Calculated properties

| Formula | Space group | Method | Result | experiment |
|---|---|---|---|---|
| YCoNiGe2 | I-4m2 | DFT (r2SCAN) | imaginary part of the dielectric constant due to interband transitions at 0.5 eV 28; imaginary part of the dielectric constant due to interband transitions at 0.75 eV 25; imaginary part of the dielectric constant due to interband transitions at 1 eV 21; imaginary part of the dielectric constant due to interband transitions at 1.25 eV 15; imaginary part of the dielectric constant due to interband transitions at 1.5 eV 13; imaginary part of the dielectric constant due to interband transitions at 2 eV 11 | - |
| Zr<sub>2</sub>S (zirconium sulfide) | Pnma | DFT (r2SCAN) | PDOS(E<sub>F</sub>) of zirconium 4d orbitals per eV per atom of Zr 0.76; PDOS(E<sub>F</sub>) of sulfur 3p orbitals per eV per atom of S 0.057 | - |
| AgGe13Si17P | Pm | DFT (r2SCAN) | free-carrier plasma frequency 0.98 eV; Fermi velocity v<sub>F</sub> (rms) 2.45 ×10⁵ m/s; interconnect figure of merit ρλ 147 ×10⁻¹⁶ Ω m²; min. plasma freq. 0.42 eV; max. plasma freq. 1.39 eV; ρλ product along the best axis 94.4 ×10⁻¹⁶ Ω m² | - |
| VFe4Ni3 | Immm | DFT (r2SCAN) | average QTAIM atomic volume of V 9.5 Å^3; average QTAIM atomic volume of Fe 11.5 Å^3; average QTAIM atomic volume of Ni 12.3 Å^3 | - |
| VWC (vanadium tungsten carbide) | P3m1 | DFT (r2SCAN) | optical reflectivity R at 450 nm 53 %; optical reflectivity R at 550 nm 49 %; optical reflectivity R at 633 nm 55 %; optical reflectivity R at 650 nm 55 % | - |
| BaSr<sub>2</sub>In<sub>3</sub> intermetallic | P4/mmm | DFT (r2SCAN) | ρλ product along the least favorable axis 19.4 ×10⁻¹⁶ Ω m² | - |
| EuLu<sub>2</sub>O<sub>4</sub> (europium lutetium oxide) | Pnma | DFT (r2SCAN) | maximum spin moment within an atomic sphere 6.72 Bohr magnetons; total energy of the lowest non-AM ordering minus that of the lowest AM ordering -1.2 meV per magnetic atom | - |
| Sr<sub>3</sub>Rh<sub>7</sub>Sn<sub>2</sub> intermetallic | R-3m | DFT (r2SCAN) | average volume per atom 19.6 Å³ per atom | - |
| Sc<sub>3</sub>Mg<sub>2</sub>Zr intermetallic | P4/mmm | DFT (r2SCAN) | optical dielectric constant (real part, 633 nm) -5.8; dielectric loss factor ε″ at 633 nm wavelength 16 | - |
| Au3InSb2 | I4/mmm | DFT (r2SCAN) | optical dielectric constant (real part, 633 nm) -34; dielectric loss factor ε″ at 633 nm wavelength 32 | - |
| V<sub>12</sub>WGe<sub>3</sub> (vanadium tungsten germanide) | Pmmm | DFT (r2SCAN) | N(E<sub>F</sub>) with SOC 0.99 per eV per atom | - |
| Li<sub>4</sub>Au<sub>2</sub>ZnSn intermetallic | P-4m2 | DFT (r2SCAN) | average volume per atom 15.8 Å³ per atom | - |
| Ca3MgAl | Pm-3m | DFT (r2SCAN) | wavelength of the reflectance dip 550 nm; dip reflectivity R<sub>dip</sub> 44 % | - |
| LiCuGeS<sub>3</sub> | P2<sub>1</sub>/m | r2SCAN+rVV10 | distance between the nearest germanium and sulfur atoms 2.17 Å; distance between the nearest copper and sulfur atoms 2.25 Å; distance between the nearest lithium and sulfur atoms 2.38 Å | - |
| NdTl<sub>3</sub> intermetallic | Pm-3m | DFT (r2SCAN) | average volume per atom 27.6 Å³ per atom | volume 26.57 Å³/atom (diffraction) |
| Cr2Ti5O13 | P-1 | r2SCAN+U | distance between the nearest titanium and oxygen atoms 1.87 Å; distance between the nearest chromium and oxygen atoms 1.93 Å | - |
| Ca<sub>3</sub>ZnGa<sub>2</sub> intermetallic | Cmmm | DFT (r2SCAN) | magnitude of C<sub>Q</sub>(Ga) 3.52 MHz; highest zero-field quadrupole resonance frequency of the Ga nuclei 1.78 MHz | - |
| InHfS<sub>2</sub> (indium hafnium sulfide) | R3m | DFT (r2SCAN) | wavelength of the reflectance dip 560 nm; dip reflectivity R<sub>dip</sub> 13 % | - |
| ScNi2Zn | I4/mmm | DFT (r2SCAN) | EFG asymmetry parameter η at the Zn site 0.00; magnitude of C<sub>Q</sub>(Zn) 0.407 MHz; highest zero-field quadrupole resonance frequency of the Zn nuclei 0.122 MHz | - |
| RhGeS | P2<sub>1</sub> | r2SCAN shifted to the HSE06 gap | long-wavelength index of refraction 4.26; ion-clamped dielectric constant 18.1; n(589 nm) 4.73; birefringence Δn at long wavelengths 0.121; optical anisotropy Δn (589 nm) 0.642; absorption threshold for vertical transitions at α = 1 μm⁻¹ 1.21 eV | - |
| C10H11Cl2N3Pd | P-1 | r2SCAN+rVV10 shifted to the HSE06 gap | long-wavelength index of refraction 1.80; ion-clamped dielectric constant 3.25; n(589 nm) 1.84; birefringence Δn at long wavelengths 0.226; optical anisotropy Δn (589 nm) 0.250; ν<sub>d</sub> 26 | - |
| Sr<sub>3</sub>CaSb<sub>2</sub>O<sub>9</sub> | P2<sub>1</sub>/c | DFT (r2SCAN) | distance between the nearest antimony and oxygen atoms 1.93 Å; distance between the nearest calcium and oxygen atoms 2.25 Å; distance between the nearest strontium and oxygen atoms 2.48 Å | - |
| Zr<sub>4</sub>SnGeC<sub>2</sub> | P-6m2 | DFT (r2SCAN) | optical reflectivity R at 450 nm 49 %; optical reflectivity R at 550 nm 49 %; optical reflectivity R at 633 nm 50 %; optical reflectivity R at 650 nm 50 % | - |
| C9H10NO12Pr | P-1 | r2SCAN+rVV10 | average QTAIM atomic volume of N 12.2 Å^3; average QTAIM atomic volume of H 2.1 Å^3; average QTAIM atomic volume of Pr 16.3 Å^3; average QTAIM atomic volume of C 7.0 Å^3; average QTAIM atomic volume of O 16.3 Å^3 | - |
| ZnSnGe2O6 | C2/c | DFT (r2SCAN) | EFG V<sub>zz</sub> (Zn) 10.6 ×10²¹ V/m²; EFG asymmetry parameter η at the Zn site 0.64; magnitude of C<sub>Q</sub>(Zn) 31.4 MHz; highest zero-field quadrupole resonance frequency of the Zn nuclei 8.81 MHz; EFG V<sub>zz</sub> (Sn) -22.3 ×10²¹ V/m²; EFG asymmetry parameter η at the Sn site 0.45 | - |
| Cs3LiU2Se6 | C2/m | r2SCAN+rVV10 | mean energy of the filled selenium 4p states measured from the Fermi level -2.63 eV | - |
| NbVCo2Sn2 | Pm | DFT (r2SCAN) | magnetization M 0.00 μB per atom | - |
| V<sub>4</sub>SiSb<sub>2</sub> | I4/mcm | DFT (r2SCAN) | average volume per atom 16.9 Å³ per atom | - |
| C<sub>5</sub>H<sub>6</sub>O<sub>4</sub>S<sub>3</sub> | C2/c | r2SCAN+rVV10 | Pugh's ductility index (B/G) 1.99; longitudinal sound velocity 3.97 km/s; shear sound velocity 2.18 km/s; mean sound speed 2.43 km/s; T<sub>Debye</sub> 323 K; amorphous limit of the lattice thermal conductivity 0.92 W m⁻¹ K⁻¹ | - |
| Ti<sub>4</sub>CuGa<sub>3</sub> intermetallic | P4/mmm | DFT (r2SCAN) | average QTAIM atomic volume of Ti 11.7 Å^3; average QTAIM atomic volume of Cu 17.3 Å^3; average QTAIM atomic volume of Ga 19.0 Å^3 | - |
| EuIr<sub>3</sub>Ge<sub>7</sub> (europium iridium germanide) | R-3c | DFT (r2SCAN) | formation energy from the elements -0.45 eV per atom | - |
| PuI<sub>2</sub>Br<sub>6</sub> | C2/c | r2SCAN+rVV10 | opposite-spin valence band edge below the VBM 0.00 eV; opposite-spin conduction band edge above the CBM 1.34 eV | - |